Relaxed structures from a DFT study of interstitial K in BN (F-43m)

They can include metastable forms and reference structures, such as a clean host or a free molecule. Learned potentials proposed many of the starting structures, and made any amorphous part.

A periodic cell (B64KN64, charge +1), relaxed in r2SCAN with forces of up to 0.53 eV/Å left:
129
Lattice="-7.2194 0 7.2194 0 7.2194 7.2194 -7.2194 7.2194 0" pbc="T T T"
B -5.415 5.409 0.013
B -3.547 3.602 0.057
B -1.76 0.031 1.791
B -3.588 1.826 1.802
B -5.407 3.621 1.815
B -7.206 5.433 1.807
N -2.708 2.714 2.7
N -4.508 4.524 2.708
N -6.307 6.332 2.708
N -8.1 8.141 2.703
B -3.521 0.094 3.584
B -5.406 1.831 3.61
B -1.826 1.784 3.607
B -7.208 3.624 3.614
B -3.605 3.621 3.612
B -0.222 3.578 3.59
B -8.987 5.442 3.599
B -5.407 5.428 3.613
B -7.207 7.235 3.609
B -5.416 9.029 3.632
N -4.507 2.718 4.513
N -6.309 4.525 4.514
N -2.711 4.521 4.517
N -8.107 6.334 4.513
N -4.509 6.332 4.515
N -9.909 8.142 4.513
N -6.313 8.132 4.521
N -8.22 9.827 4.519
N -7.136 11.619 4.634
B -5.406 0.034 5.395
B -7.206 1.82 5.421
B -3.609 1.817 5.421
B -8.992 3.615 5.427
B -5.407 3.623 5.418
B -1.833 3.603 5.438
B -10.738 5.442 5.42
B -7.208 5.427 5.417
B -3.604 5.429 5.419
B -9.009 7.237 5.418
B -5.407 7.226 5.42
B -7.246 9.009 5.409
B -3.548 8.985 5.439
B -0.226 5.442 5.461
B -5.193 10.512 5.746
N -6.306 2.721 6.319
N -8.109 4.525 6.321
N -4.506 4.526 6.321
N -9.91 6.333 6.324
N -6.311 6.331 6.319
N -2.709 6.339 6.325
N -11.73 8.13 6.316
N -8.122 8.123 6.331
N -4.497 8.122 6.334
N -9.948 9.927 6.332
N -6.327 9.884 6.375
N -8.219 11.743 6.433
B -8.987 1.811 7.23
B -5.409 1.817 7.224
B -7.207 3.621 7.222
B -3.609 3.62 7.224
B -9.011 5.423 7.23
B -5.406 5.431 7.211
B -14.42 7.226 7.211
B -10.832 7.232 7.226
B -7.222 7.222 7.223
B -3.588 7.239 7.216
B -9.033 9.031 7.229
B -1.826 5.433 7.258
B -5.405 8.99 7.271
B -7.246 10.853 7.253
N -8.103 2.722 8.124
N -9.918 4.523 8.124
N -6.308 4.534 8.12
N -11.733 6.325 8.117
N -8.118 6.33 8.125
N -4.49 6.35 8.101
N -13.524 8.136 8.121
N -9.93 8.132 8.128
N -6.32 8.126 8.133
N -2.684 8.14 8.118
N -11.731 9.944 8.129
N -8.123 9.928 8.136
N -4.497 9.925 8.136
N -9.911 11.745 8.117
N -6.312 11.738 8.127
N -8.1 13.556 8.119
B -3.52 5.454 8.947
B -9.04 3.624 9.003
B -5.406 3.646 9.008
B -10.832 5.428 9.027
B -7.236 5.403 9.012
B -12.63 7.234 9.026
B -9.03 7.23 9.031
B -5.393 7.28 8.981
B -14.42 9.049 9.033
B -10.833 9.035 9.029
B -7.223 9.038 9.039
B -9.009 10.843 9.024
N -11.618 11.815 9.794
N -8.193 4.526 9.852
N -9.944 6.337 9.921
N -6.318 6.344 9.915
N -11.733 8.142 9.934
N -8.118 8.134 9.929
N -4.491 8.159 9.907
N -9.911 9.936 9.926
N -6.311 9.939 9.928
N -8.107 11.746 9.924
N -9.872 13.576 9.901
N -13.523 9.984 9.967
B -5.069 5.831 10.434
B -9.047 5.437 10.822
B -10.831 7.234 10.833
B -9.011 9.032 10.838
B -10.741 10.841 10.818
B -7.236 7.248 10.857
N -8.192 6.405 11.733
N -9.918 8.134 11.736
N -6.309 8.14 11.725
N -8.109 9.937 11.734
N -9.89 11.75 11.729
K -12.615 11.824 11.672
N -11.617 13.688 11.663
N -11.664 9.854 11.791
B -9.039 7.256 12.636
N -8.103 8.134 13.536
N -13.522 13.507 13.492
N -9.888 9.925 13.552
N -11.662 11.685 13.627

A periodic cell (B64KN64, charge -1), relaxed in r2SCAN with forces of up to 0.14 eV/Å left:
129
Lattice="-7.2194 0 7.2194 0 7.2194 7.2194 -7.2194 7.2194 0" pbc="T T T"
B -3.582 3.555 0.048
B -1.81 3.599 1.81
B -3.604 5.403 1.811
B -5.415 7.205 1.8
B -7.229 8.984 1.795
N -2.699 2.707 2.697
N -4.512 4.505 2.706
N -6.316 6.306 2.706
N -8.122 8.102 2.701
B -3.587 0.23 3.586
B -3.609 3.596 3.609
B -0.049 3.554 3.581
B -9.025 5.406 3.632
B -5.416 5.402 3.608
B -1.811 5.402 3.604
B -7.225 7.206 3.609
B -3.607 7.207 3.609
B -8.989 9.044 3.611
B -5.426 8.998 3.6
N -4.512 2.708 4.511
N -6.317 4.505 4.511
N -2.708 4.504 4.51
N -8.119 6.307 4.517
N -4.513 6.307 4.51
N -6.319 8.107 4.511
N -9.812 8.21 4.506
N -8.123 9.918 4.506
B -5.437 0.232 5.436
B -8.975 3.554 5.443
B -5.416 3.597 5.416
B -7.213 5.403 5.422
B -3.609 5.402 5.415
B -9.017 7.236 5.403
B -5.416 7.209 5.417
B -1.802 7.203 5.417
B -10.824 9.023 5.42
B -7.227 9.012 5.414
B -3.599 8.996 5.426
B -9.022 10.823 5.416
B -5.43 10.76 5.431
B -10.46 5.091 5.784
N -6.325 2.708 6.324
N -8.092 4.496 6.33
N -4.512 4.505 6.315
N -6.316 6.312 6.315
N -2.709 6.304 6.316
N -8.114 8.119 6.322
N -4.513 8.108 6.32
N -9.917 9.941 6.327
N -6.325 9.906 6.323
N -8.117 11.727 6.314
N -9.889 6.337 6.353
N -11.737 8.21 6.431
B -7.215 3.599 7.216
B -12.613 5.405 7.221
B -9.006 5.407 7.239
B -5.421 5.402 7.213
B -10.841 7.237 7.229
B -7.221 7.217 7.221
B -3.608 7.206 7.225
B -9.024 9.025 7.22
B -5.415 9.013 7.228
B -1.795 8.984 7.229
B -10.829 10.824 7.223
B -7.219 10.827 7.22
B -9.022 12.624 7.221
B -12.633 9.043 7.256
N -8.122 2.685 8.12
N -9.912 4.495 8.149
N -6.332 4.496 8.091
N -11.725 6.307 8.123
N -8.122 6.31 8.12
N -4.518 6.306 8.117
N -13.541 8.1 8.119
N -9.92 8.12 8.128
N -6.325 8.118 8.114
N -2.703 8.103 8.12
N -11.737 9.918 8.119
N -8.123 9.928 8.121
N -4.507 9.918 8.12
N -9.928 11.729 8.125
N -6.316 11.728 8.116
N -8.122 13.521 8.121
B -5.443 3.555 8.977
B -7.239 5.408 9.006
B -3.631 5.405 9.025
B -9.023 7.216 9.023
B -5.401 7.236 9.016
B -10.832 9.012 9.017
B -7.22 9.025 9.024
B -3.612 9.044 8.989
B -9.025 10.828 9.025
B -5.415 10.823 9.022
B -7.221 12.625 9.024
B -9.038 14.418 9.038
N -4.508 8.21 9.808
N -11.779 11.629 9.814
N -8.152 4.495 9.91
N -9.927 6.311 9.925
N -6.354 6.337 9.886
N -11.731 8.107 9.924
N -8.128 8.118 9.918
N -13.558 9.872 9.904
N -9.92 9.905 9.918
N -6.328 9.941 9.915
N -8.127 11.729 9.927
N -9.959 13.525 9.957
B -5.787 5.086 10.457
B -7.229 7.235 10.843
B -9.016 9.012 10.831
B -5.419 9.022 10.825
B -10.813 10.762 10.814
B -7.223 10.823 10.829
N -8.126 6.306 11.724
N -4.517 7.215 11.726
N -9.922 8.107 11.729
N -6.436 8.211 11.735
N -11.73 9.894 11.73
N -8.122 9.917 11.736
N -13.648 11.626 11.682
K -11.736 12.605 11.731
N -9.813 11.627 11.78
B -7.22 5.405 12.613
B -7.256 9.044 12.633
N -8.122 8.101 13.538
N -13.503 13.523 13.501
N -9.907 9.871 13.556
N -11.68 11.627 13.646
B -14.426 14.416 14.425

A periodic cell (B64KN64, net moment 1 μB), relaxed in r2SCAN with forces of up to 0.34 eV/Å left:
129
Lattice="-7.2194 0 7.2194 0 7.2194 7.2194 -7.2194 7.2194 0" pbc="T T T"
B -3.59 3.547 0.053
B -1.81 3.594 1.802
B -3.607 5.404 1.81
B -5.419 7.206 1.802
B -7.233 8.982 1.791
N -2.7 2.71 2.697
N -4.512 4.506 2.705
N -6.317 6.305 2.706
N -8.122 8.101 2.7
B -3.576 0.23 3.593
B -0.067 3.535 3.585
B -3.609 3.6 3.61
B -9.02 5.413 3.629
B -5.416 5.404 3.61
B -1.813 5.403 3.606
B -7.222 7.206 3.607
B -3.61 7.206 3.61
B -8.984 9.048 3.606
B -5.428 8.991 3.596
N -4.511 2.709 4.512
N -6.319 4.505 4.512
N -2.707 4.505 4.51
N -8.118 6.31 4.516
N -4.513 6.307 4.51
N -6.32 8.107 4.511
N -9.801 8.22 4.505
N -8.124 9.915 4.51
N -11.656 7.182 4.585
B -5.427 0.233 5.447
B -8.972 3.547 5.434
B -5.415 3.6 5.416
B -7.215 5.405 5.418
B -3.61 5.403 5.415
B -0.012 5.407 5.394
B -9.008 7.241 5.399
B -5.415 7.207 5.415
B -1.804 7.204 5.418
B -10.82 9.029 5.424
B -7.226 9.009 5.415
B -3.6 8.993 5.425
B -5.427 10.747 5.423
B -9.024 10.825 5.418
B -10.487 5.146 5.758
N -6.327 2.71 6.324
N -8.106 4.496 6.328
N -4.512 4.505 6.317
N -6.317 6.31 6.316
N -2.708 6.304 6.316
N -8.114 8.119 6.324
N -4.513 8.107 6.318
N -9.916 9.941 6.326
N -6.321 9.907 6.321
N -8.117 11.728 6.314
N -9.882 6.33 6.361
N -11.739 8.22 6.441
B -7.222 3.595 7.215
B -12.615 5.412 7.225
B -5.419 5.404 7.211
B -10.846 7.241 7.238
B -7.215 7.22 7.22
B -3.608 7.205 7.221
B -9.022 9.028 7.223
B -5.413 9.01 7.227
B -1.796 8.986 7.229
B -10.826 10.825 7.221
B -7.219 10.829 7.222
B -9.022 12.625 7.221
B -8.988 5.411 7.257
B -12.638 9.047 7.26
N -8.125 2.686 8.117
N -9.913 4.496 8.136
N -6.333 4.493 8.095
N -11.726 6.309 8.126
N -8.118 6.317 8.124
N -4.519 6.308 8.116
N -13.544 8.101 8.119
N -9.919 8.119 8.129
N -6.32 8.117 8.119
N -2.707 8.102 8.121
N -11.734 9.915 8.118
N -8.121 9.928 8.123
N -4.51 9.916 8.122
N -9.929 11.729 8.125
N -6.313 11.73 8.115
N -8.122 13.522 8.119
B -5.438 3.536 8.959
B -7.253 5.404 8.991
B -3.631 5.406 9.014
B -9.024 7.22 9.03
B -5.396 7.234 9.016
B -10.831 9.01 9.018
B -7.219 9.026 9.025
B -3.611 9.041 8.997
B -9.023 10.829 9.025
B -5.416 10.827 9.023
B -7.221 12.627 9.023
B -9.037 14.418 9.035
N -4.512 8.202 9.832
N -11.786 11.622 9.801
N -8.147 4.493 9.907
N -9.927 6.31 9.925
N -6.345 6.324 9.897
N -11.731 8.106 9.922
N -8.123 8.117 9.923
N -13.561 9.873 9.901
N -9.921 9.907 9.921
N -6.326 9.941 9.916
N -8.128 11.731 9.929
N -9.964 13.524 9.959
B -5.803 5.069 10.443
B -7.229 7.233 10.849
B -9.017 9.01 10.832
B -5.423 9.037 10.82
B -10.821 10.748 10.816
B -7.222 10.827 10.828
N -8.127 6.308 11.723
N -9.923 8.107 11.73
N -6.41 8.201 11.73
N -11.734 9.888 11.727
N -8.12 9.915 11.733
N -13.663 11.619 11.675
K -11.769 12.611 11.699
N -9.827 11.646 11.783
B -7.247 9.04 12.633
N -8.122 8.102 13.535
N -13.5 13.521 13.496
N -9.909 9.882 13.552
N -11.677 11.643 13.636
B -14.429 14.418 14.426

A periodic cell (B64KN64, charge -3), relaxed in r2SCAN with forces of up to 0.34 eV/Å left:
129
Lattice="-7.2194 0 7.2194 0 7.2194 7.2194 -7.2194 7.2194 0" pbc="T T T"
B -0.014 0.019 0.008
B -0.136 1.691 1.673
B -3.619 1.821 1.804
B -5.405 3.62 1.813
B -1.827 3.621 1.795
B -7.214 5.425 1.817
N -2.718 2.715 2.719
N -4.508 4.53 2.729
N -6.323 6.32 2.719
N -8.189 8.087 2.696
B -5.728 8.878 3.468
B -5.409 1.813 3.628
B -1.818 1.803 3.616
B -7.215 3.623 3.63
B -3.609 3.625 3.627
B -5.411 5.438 3.628
B -8.975 5.468 3.634
B -10.828 7.22 3.628
B -7.261 7.194 3.626
N -4.509 2.72 4.533
N -6.31 4.53 4.535
N -2.71 4.529 4.526
N -8.116 6.332 4.535
N -4.52 6.339 4.526
N -6.415 8.039 4.524
N -9.934 8.131 4.533
N -8.118 9.943 4.511
B -7.225 1.824 5.438
B -5.411 3.624 5.444
B -1.803 3.628 5.428
B -8.986 3.651 5.449
B -7.208 5.44 5.445
B -3.622 5.445 5.435
B -12.638 7.223 5.437
B -5.423 7.251 5.414
B -10.828 9.034 5.443
B -10.778 5.437 5.492
B -9.022 7.238 5.451
B -7.23 9 5.467
B -1.558 6.986 5.669
B -0.429 5.853 5.811
N -6.309 2.725 6.339
N -4.515 4.521 6.339
N -6.311 6.336 6.345
N -11.724 8.136 6.338
N -8.16 8.113 6.348
N -4.522 8.182 6.285
N -9.93 9.936 6.338
N -8.094 4.544 6.354
N -2.769 6.315 6.355
N -9.891 6.378 6.354
N -8.185 11.724 6.381
N -6.448 9.757 6.462
B -7.219 3.618 7.248
B -10.803 3.663 7.243
B -5.405 5.432 7.249
B -1.822 5.432 7.238
B -3.636 7.266 7.188
B -5.438 9.04 7.215
B -9.014 5.444 7.258
B -12.532 5.463 7.304
B -7.22 7.238 7.25
B -10.815 7.254 7.263
B -12.64 9.035 7.258
B -9.036 9.032 7.258
B -10.836 10.841 7.264
B -7.239 10.753 7.279
N -8.18 2.707 8.082
N -6.326 4.535 8.148
N -8.122 6.345 8.148
N -4.494 6.356 8.111
N -13.554 8.094 8.103
N -2.726 8.142 8.112
N -4.511 9.947 8.135
N -9.897 11.744 8.121
N -6.302 11.737 8.136
N -9.897 4.539 8.176
N -11.713 6.374 8.191
N -6.305 8.111 8.163
N -9.932 8.152 8.168
N -11.741 9.937 8.158
N -8.141 9.925 8.177
N -8.133 13.548 8.166
B -7.228 5.435 9.027
B -12.638 7.244 9.043
B -5.406 7.236 9.023
B -1.829 7.227 9.036
B -9.016 10.841 9.043
B -10.726 12.691 8.981
B -10.809 5.449 9.065
B -9.026 7.245 9.065
B -7.215 9.02 9.054
B -10.858 9.068 9.079
B -5.509 3.656 9.16
N -13.792 9.69 9.706
N -11.47 11.851 9.848
N -8.174 4.511 9.882
N -6.283 6.344 9.894
N -11.783 8.131 9.932
N -8.106 8.13 9.95
N -4.506 8.132 9.943
N -6.309 9.937 9.948
N -9.876 9.968 9.932
N -8.101 11.75 9.94
N -9.897 13.581 9.932
N -9.927 6.348 9.957
B -7.306 3.485 10.59
B -5.286 5.423 10.632
N -13.204 11.339 10.693
B -9.019 5.425 10.826
B -7.199 7.213 10.828
B -10.627 10.977 10.849
B -10.831 7.295 10.872
B -9.04 9.026 10.862
B -12.494 10.184 11.272
N -8.084 6.294 11.639
N -6.31 8.13 11.746
N -9.965 8.197 11.694
N -11.742 13.514 11.748
N -8.104 9.949 11.753
N -9.793 11.845 11.768
N -11.342 10.23 11.87
B -10.76 9.106 12.609
K -13.334 11.619 12.681
N -8.106 8.193 13.572
N -9.885 9.967 13.572
N -13.52 13.616 13.607
N -11.526 11.902 13.735
B -9.047 9.063 14.418

A periodic cell (B64KN64, charge -2, net moment 1 μB), relaxed in r2SCAN with forces of up to 0.27 eV/Å left:
129
Lattice="-7.2194 0 7.2194 0 7.2194 7.2194 -7.2194 7.2194 0" pbc="T T T"
B -0.015 0.014 0.003
B -0.139 1.69 1.674
B -3.617 1.819 1.811
B -5.401 3.616 1.815
B -1.825 3.623 1.807
B -7.212 5.423 1.806
B -5.424 7.239 1.823
N -2.715 2.714 2.722
N -4.507 4.527 2.729
N -6.326 6.317 2.716
N -8.19 8.085 2.694
B -5.732 8.872 3.467
B -5.405 1.813 3.628
B -1.818 1.802 3.62
B -7.207 3.627 3.628
B -3.61 3.62 3.627
B -5.415 5.432 3.625
B -1.813 5.423 3.623
B -8.973 5.469 3.634
B -10.825 7.22 3.628
B -7.263 7.193 3.625
B -3.632 7.268 3.638
N -4.51 2.72 4.533
N -6.31 4.531 4.535
N -2.714 4.525 4.528
N -8.114 6.331 4.535
N -4.522 6.336 4.526
N -6.416 8.038 4.526
N -9.932 8.128 4.534
N -8.115 9.94 4.516
B -7.216 1.824 5.436
B -5.411 3.624 5.442
B -1.803 3.623 5.425
B -7.209 5.44 5.448
B -3.621 5.438 5.432
B -12.633 7.222 5.432
B -5.432 7.249 5.416
B -10.827 9.032 5.44
B -8.984 3.658 5.454
B -10.771 5.439 5.496
B -9.022 7.236 5.451
B -7.235 8.993 5.472
B -0.36 5.785 5.75
N -6.312 2.724 6.34
N -4.513 4.525 6.339
N -6.31 6.335 6.348
N -2.738 6.348 6.319
N -11.724 8.132 6.338
N -4.523 8.178 6.29
N -9.928 9.934 6.337
N -8.094 4.543 6.359
N -9.888 6.377 6.357
N -8.161 8.107 6.353
N -8.178 11.739 6.369
N -6.451 9.744 6.472
B -9.047 1.84 7.211
B -1.816 5.436 7.23
B -3.634 7.266 7.198
B -5.438 9.036 7.227
B -7.218 3.62 7.252
B -10.8 3.663 7.255
B -9.013 5.445 7.264
B -5.407 5.43 7.253
B -12.527 5.455 7.312
B -7.219 7.236 7.256
B -10.814 7.25 7.262
B -12.638 9.034 7.252
B -9.034 9.03 7.257
B -7.233 10.749 7.283
B -10.834 10.841 7.258
N -8.177 2.705 8.084
N -4.493 6.354 8.111
N -13.563 8.095 8.09
N -2.725 8.14 8.114
N -4.507 9.943 8.141
N -6.298 11.733 8.135
N -9.895 11.752 8.108
N -8.134 13.55 8.14
N -9.893 4.535 8.184
N -6.324 4.533 8.156
N -8.122 6.345 8.157
N -11.715 6.374 8.193
N -6.302 8.107 8.171
N -9.932 8.15 8.169
N -11.738 9.935 8.158
N -8.139 9.926 8.178
B -7.227 5.435 9.037
B -5.408 7.234 9.034
B -1.83 7.228 9.032
B -9.006 10.846 9.038
B -10.722 12.694 8.979
B -10.81 5.442 9.064
B -9.026 7.245 9.062
B -7.207 9.021 9.055
B -10.852 9.065 9.077
B -12.721 10.869 9.158
N -13.789 9.689 9.705
N -11.463 11.846 9.846
N -8.171 4.523 9.904
N -6.293 6.339 9.917
N -11.772 8.127 9.942
N -4.506 8.13 9.945
N -6.305 9.938 9.949
N -9.868 9.96 9.938
N -8.096 11.754 9.937
N -9.893 13.58 9.931
N -9.93 6.347 9.963
N -8.104 8.132 9.956
B -7.302 3.483 10.6
B -5.282 5.416 10.641
N -13.201 11.333 10.709
B -7.196 7.224 10.843
B -9.009 9.047 10.849
B -10.619 10.977 10.85
B -12.487 10.176 11.266
N -8.144 6.354 11.715
N -6.307 8.133 11.748
N -9.925 8.161 11.744
N -8.101 9.951 11.754
N -9.791 11.842 11.77
N -11.738 13.511 11.751
N -11.326 10.201 11.859
B -9.043 7.256 12.638
B -10.775 9.121 12.649
K -13.287 11.57 12.701
N -8.136 8.161 13.538
N -9.88 9.966 13.581
N -13.536 13.61 13.594
N -11.512 11.904 13.744

A periodic cell (B64KN64, charge +1), relaxed in r2SCAN with forces of up to 0.33 eV/Å left:
129
Lattice="-7.2194 0 7.2194 0 7.2194 7.2194 -7.2194 7.2194 0" pbc="T T T"
B -0.019 0.012 0.007
B -7.214 5.389 1.837
B -3.62 5.427 1.808
B -5.395 7.21 1.837
N -1.384 1.378 2.242
N -2.841 2.836 2.681
N -4.498 4.493 2.713
N -6.165 6.159 2.781
K -7.633 7.622 3.208
B -1.97 1.966 3.509
B -3.617 0.011 3.605
B -5.418 1.802 3.619
B -7.211 3.587 3.632
B -3.647 3.64 3.62
B -0.017 3.609 3.606
B -5.313 5.305 3.648
B -9.007 5.391 3.627
B -1.809 5.411 3.621
B -3.594 7.205 3.633
B -5.398 9.001 3.629
B -6.71 6.703 4.127
N -4.507 2.694 4.528
N -2.702 4.501 4.528
N -9.91 8.127 4.475
N -8.133 9.903 4.478
N -6.284 4.451 4.559
N -4.458 6.275 4.558
N -8.06 6.162 4.671
N -6.165 8.054 4.676
B -5.423 0.004 5.421
B -7.221 1.803 5.424
B -0.011 5.417 5.418
B -9.007 7.212 5.444
B -1.809 7.216 5.424
B -10.821 9.018 5.422
B -7.215 9.001 5.445
B -3.619 9.028 5.412
B -9.024 10.816 5.423
B -5.435 10.837 5.407
B -5.392 3.567 5.45
B -7.196 5.306 5.53
B -3.574 5.385 5.452
B -5.31 7.188 5.533
N -6.314 2.696 6.334
N -8.129 4.493 6.341
N -4.494 4.486 6.346
N -9.932 6.328 6.315
N -2.701 6.308 6.333
N -11.734 8.12 6.325
N -8.113 8.107 6.329
N -4.497 8.123 6.344
N -9.92 9.914 6.328
N -6.331 9.928 6.314
N -8.125 11.729 6.325
N -6.281 6.275 6.382
B -7.221 3.642 7.197
B -9.036 5.426 7.221
B -10.837 7.225 7.226
B -7.21 7.204 7.248
B -3.644 7.215 7.199
B -12.642 9.015 7.239
B -9.024 9.019 7.233
B -5.431 9.029 7.222
B -10.821 10.815 7.243
B -7.231 10.83 7.226
B -9.023 12.634 7.24
B -5.434 12.648 7.218
B -5.389 5.385 7.268
N -8.16 2.834 8
N -2.839 8.155 8.004
N -6.312 4.502 8.139
N -9.961 4.551 8.1
N -11.748 6.326 8.127
N -8.127 6.315 8.127
N -4.507 6.308 8.14
N -9.928 8.117 8.13
N -6.322 8.122 8.128
N -11.734 9.911 8.14
N -8.124 9.924 8.131
N -4.558 9.958 8.099
N -9.918 11.727 8.142
N -6.331 11.741 8.125
N -13.584 8.127 8.152
N -8.132 13.576 8.151
B -7.335 1.966 8.874
B -1.97 7.326 8.874
B -9.074 3.679 8.988
B -7.224 5.411 9.032
B -9.027 7.217 9.035
B -5.419 7.218 9.032
B -10.827 9.017 9.037
B -7.225 9.021 9.036
B -3.687 9.071 8.988
B -12.64 10.815 9.038
B -9.024 10.821 9.039
B -5.433 10.834 9.029
B -10.823 12.633 9.039
N -8.139 4.517 9.921
N -9.931 6.314 9.936
N -6.324 6.317 9.928
N -11.732 8.109 9.947
N -8.127 8.119 9.935
N -4.523 8.133 9.919
N -13.582 9.903 9.927
N -9.93 9.922 9.937
N -6.321 9.925 9.935
N -11.738 11.73 9.935
N -8.114 11.726 9.947
N -9.91 13.576 9.926
B -5.423 5.42 10.831
B -7.223 7.218 10.836
B -9.027 9.021 10.838
B -10.838 10.83 10.83
N -8.129 6.318 11.735
N -9.931 8.121 11.74
N -6.323 8.123 11.736
N -11.745 9.927 11.729
N -8.127 9.925 11.74
N -13.552 11.734 11.725
N -9.936 11.741 11.727
N -11.738 13.546 11.728
B -9.035 10.835 12.628
B -10.841 12.649 12.629
N -8.139 8.135 13.535
N -9.959 9.956 13.503
N -11.755 11.748 13.523
N -13.553 13.546 13.54
B -9.074 9.067 14.378
B -10.861 10.856 14.418

A periodic cell (B64KN64, net moment 1 μB), relaxed in r2SCAN with forces of up to 0.12 eV/Å left:
129
Lattice="-7.2194 0 7.2194 0 7.2194 7.2194 -7.2194 7.2194 0" pbc="T T T"
B -1.802 1.807 0.018
B -3.617 3.622 0.018
B -7.207 7.213 0.019
N -4.894 5.935 1.287
B -3.608 1.811 1.818
B -9.018 7.222 1.818
B -3.71 5.329 1.918
B -5.502 7.119 1.919
N -2.701 2.711 2.725
N -8.118 8.127 2.725
N -4.522 4.435 2.814
N -6.395 6.306 2.815
B -1.778 1.831 3.61
B -7.225 3.604 3.646
B -3.608 3.612 3.642
B -7.217 7.222 3.642
B -3.609 7.222 3.634
B -5.397 9.019 3.62
B -5.433 5.397 3.673
N -4.522 2.759 4.494
N -2.699 4.526 4.525
N -8.07 6.306 4.494
N -4.513 6.315 4.542
N -9.95 8.103 4.479
N -6.305 8.13 4.527
N -8.116 9.934 4.524
N -6.327 4.503 4.558
B -7.221 1.802 5.439
B -3.657 1.999 5.392
B -9.027 3.608 5.438
B -5.422 3.627 5.442
B -1.792 3.644 5.428
B -7.202 5.405 5.443
B -3.604 5.422 5.436
B -8.827 7.171 5.395
B -5.407 7.224 5.435
B -1.801 7.222 5.435
B -7.186 9.04 5.428
B -3.608 9.029 5.436
B -5.411 10.836 5.434
B -7.213 12.638 5.433
B -10.425 7.622 5.89
N -9.813 6.248 6.069
N -11.799 8.234 6.07
N -6.313 2.709 6.339
N -8.122 4.515 6.341
N -4.512 4.522 6.338
N -6.308 6.318 6.338
N -2.703 6.321 6.338
N -8.063 8.13 6.323
N -4.508 8.125 6.337
N -6.306 9.934 6.327
N -9.918 9.984 6.323
N -8.116 11.743 6.325
B -7.218 3.611 7.242
B -9.02 5.436 7.224
B -5.411 5.419 7.241
B -7.199 7.231 7.243
B -3.606 7.223 7.237
B -12.613 9.028 7.223
B -5.41 9.032 7.236
B -10.818 10.849 7.242
B -7.228 10.823 7.238
B -9.016 12.637 7.237
B -8.985 9.062 7.275
B -5.484 12.567 7.31
K -10.927 7.121 7.667
N -8.12 2.711 8.137
N -9.955 4.538 8.132
N -6.317 4.513 8.134
N -8.132 6.348 8.129
N -4.509 6.32 8.136
N -13.51 8.095 8.134
N -6.311 8.13 8.14
N -2.704 8.126 8.139
N -11.7 9.917 8.128
N -4.513 9.929 8.143
N -8.073 9.976 8.13
N -9.919 11.736 8.142
N -6.391 11.658 8.139
N -8.119 13.536 8.143
N -9.633 8.417 8.392
B -9.026 3.627 9.035
B -7.228 5.424 9.032
B -5.422 7.221 9.032
B -14.423 9.024 9.034
B -12.626 10.82 9.032
B -10.828 12.627 9.033
B -8.969 7.311 9.093
B -7.212 9.039 9.053
B -10.739 9.08 9.094
B -9.009 10.837 9.054
B -5.435 10.806 9.063
B -7.243 12.613 9.064
N -8.126 4.522 9.933
N -9.946 6.329 9.946
N -6.324 6.317 9.929
N -11.72 8.103 9.946
N -4.519 8.126 9.93
N -13.527 9.923 9.934
N -11.732 11.724 9.928
N -9.923 13.529 9.931
N -8.068 8.131 10.005
N -6.323 9.922 9.957
N -9.918 9.981 10.006
N -8.126 11.726 9.959
B -9.029 5.434 10.839
B -5.431 5.399 10.814
B -3.634 7.197 10.784
B -5.428 9.027 10.837
B -14.433 10.835 10.836
B -9.022 12.62 10.838
B -7.217 7.225 10.853
B -9.011 9.038 10.877
B -10.824 10.832 10.854
N -6.34 8.119 11.723
N -13.536 11.731 11.737
N -9.93 11.708 11.724
N -11.753 13.516 11.694
N -8.118 6.319 11.751
N -9.922 8.128 11.759
N -11.73 9.931 11.751
N -8.116 9.931 11.774
B -5.459 7.224 12.579
B -10.824 12.59 12.578
N -8.117 8.121 13.559
N -9.927 9.932 13.559
N -11.727 11.747 13.56
N -13.523 13.541 13.558
